First-principles data

tetragonal CsO2
functional: DFT (PBEsol)
volume: 22.3 Å³/atom
experimental value: volume = 24.55 Å³/atom (diffraction)

ScMn5Sn2C2 in #139, +1.5% equibiaxial strain in (110), other strain components zero
functional: DFT (PBE)
net moment: 1.59 μB/atom

CuGaOS in #156
functional: DFT (PBEsol)
lowest optical phonon at the zone centre (negative if imaginary): 36.78 cm⁻¹

NaLiSiH6 in F-43m, +1% uniaxial strain along [111]
functional: DFT (PBE)
remark: doubtful
lowest optical phonon at the zone centre (negative if imaginary): -64.12 cm⁻¹

MgIrAs2 in R3m, at 3 GPa
functional: DFT (PBE)
change in volume: -3.869 %

Cs2SnBrClI4 in #107
functional: DFT (r2SCAN)
volume: 42.7 Å³/atom

Ga4Se3S in #8
functional: rev-vdW-DF2
hole mass (harmonic mean over directions): 0.247 m_e

Ca2LaTaO6 in #87
functional: DFT (PBE)
volume: 14.8 Å³/atom

rutile TiO2 in #136
functional: DFT (PBEsol)
energy relative to the P21/c structure: -4.47 meV/atom

MgCd3ZnTe5 in #8
functional: SevenNet-l3i5 (machine-learned potential)
shear modulus (Hill average): 12.99 GPa
Young's modulus (Hill average): 34.79 GPa
Poisson's ratio (Hill average): 0.339
longitudinal speed of sound in a polycrystal: 3.232 km/s
transverse speed of sound in a polycrystal: 1.594 km/s
elastic Debye temperature: 163.5 K

Ba2ZnBiSb in #46, +2.4% equibiaxial strain in (100), other strain components zero
functional: DFT (LDA)
mean electron mass: 0.68 m_e

BaCaTi2O6 in #121, cell parameters taken from SrCaTi2O6
functional: PBE+U
calculated band gap: 2.42 eV